First-principles data

Task: estimate the LDA (VWN) result for MgGeO₂ (#99) (with the lattice vectors of MgSnO₂).
Answer: calculated smallest direct gap 2.360 eV

Q: What does HSE06 hybrid DFT give for WMoS2Se2 (P3m1) (-1.5% biaxial strain in the (0001) plane)?
A: The calculated smallest direct gap is 2.229 eV.
Experiment gives WMoS2Se2 (alloy, P63/mmc) an optical gap of 1.74 eV (nanostructure, UV-Vis absorbance).

Q: What does DFT (PBEsol) give for GaAlAs2 (P3m1)?
A: The calculated smallest direct gap is 0.704 eV.

Task: estimate the DFT (PBEsol) result for SnSiO₄ (#65) (biaxially strained by +3% in the (010) plane, cell otherwise fixed).
Answer: calculated smallest direct gap 1.027 eV